Compound & Symmetry & Case & Functional & Remark & Static dielectric constant & experiment \\
\hline
InScAl2N4 & P3m1 & - & DFT (PBEsol) & - & 11.3 & - \\
CsBaHgBi & F-43m & - & DFT (PBEsol) & doubtful & 33.2 & - \\
Cs2SiF6 (caesium hexafluorosilicate) & Fm-3m, no. 225 & - & DFT (PBEsol) & - & 5.4 & - \\
CdZn5S4Te2 & R3, no. 146 & - & DFT (PBEsol) & doubtful & 10.1 & - \\
Zn2SeTe & P-4m2, no. 115 & - & DFT (PBEsol) & doubtful & 11.3 & - \\
GaP (gallium(III) phosphide) & R-3m, no. 166 & sheared by +1.5% between the [11-20] and [1-100] axes & DFT (PBEsol) & doubtful & 13.8 & unstrained GaP (F-43m): static permittivity = 10.7 (table mostly at 300 K) \\
Cs2PbZn2S4 & C2/m, no. 12 & - & DFT (PBEsol) & - & 16.4 & - \\
Cu2InAlO4 & P2/m & at 1.5 GPa & DFT (PBEsol) & doubtful & 9.4 & - \\
CdH12TeO9 & R3, no. 146 & - & DFT (PBEsol) & - & 7.2 & - \\
Zr4N2O5 & I4cm, no. 108 & biaxially strained by +2% in the (110) plane & DFT (PBEsol) & - & 30.5 & - \\
LaSeF & P63/mmc & -1% biaxial strain in the (0001) plane & DFT (PBEsol) & - & 18.2 & - \\
CuAgAsO3 & Pc, no. 7 & - & DFT (PBEsol) & doubtful & 15.8 & - \\
Mg3HgSe4 & Pmm2 & - & DFT (PBEsol) & doubtful & 9.8 & - \\
Be3Zn3SeTe5 & P3m1, no. 156 & - & DFT (PBEsol) & doubtful & 9.7 & - \\
Sr2SiCN4 & C2/m, no. 12 & -2.4% biaxial (001) strain at constant perpendicular cell length & DFT (PBEsol) & - & 8.5 & - \\
CdZn5S5Se & P3m1 & - & DFT (PBEsol) & doubtful & 9.3 & - \\
LuSF & R-3m, no. 166 & sheared by +1.12% between the [0001] and [11-20] axes & DFT (r2SCAN) & - & 13.5 & - \\
Li2RaTiSe4 & I-42m & - & DFT (PBEsol) & - & 11.2 & - \\
Li2ThBi2 & P-3m1 & - & DFT (PBEsol) & doubtful & 26.6 & - \\
PbZn3Te4 & I-42m, no. 121 & - & DFT (PBEsol) & doubtful & 13.6 & - \\
4H-germanium carbide & - & [0001] axis strained uniaxially by -4.5% & DFT (PBEsol) & - & 10.8 & - \\
SrLiSeF & P4/nmm, no. 129 & - & DFT (PBEsol) & - & 10.5 & - \\
orthorhombic KCNS & - & - & DFT (PBEsol) & - & 6.2 & static permittivity = 7.9 (295 K, dielectric measurement at 2 MHz) \\
Li6UO6 (hexalithium uranate) & R-3m, no. 166 & [1-100] axis strained uniaxially by +2% & DFT (PBEsol) & - & 7.0 & - \\
Ca2Ti2SnO8 & C2/m, no. 12 & - & DFT (PBEsol) & - & 27.8 & - \\
K4ThSe4 & C2/m, no. 12 & - & DFT (PBEsol) & - & 8.4 & - \\
PbSi4O9 & P-6c2, no. 188 & - & DFT (PBEsol) & - & 20.9 & - \\
Sr3Ga3Ge2TaO14 & P321 & - & r²SCAN+D3(BJ) & - & 14.1 & - \\
CaGa2GeO6 & R-3 & - & DFT (PBEsol) & - & 11.0 & - \\
PbAl2HfO6 & Amm2, no. 38 & - & DFT (PBEsol) & - & 22.8 & - \\
InGaCdO4 & R3m, no. 160 & - & DFT (PBEsol) & doubtful & 11.9 & - \\
ZnSiO3 (zinc metasilicate) & Ibam, no. 72 & [001] axis strained by +2%, remaining dimensions unchanged & DFT (PBEsol) & - & 5.7 & - \\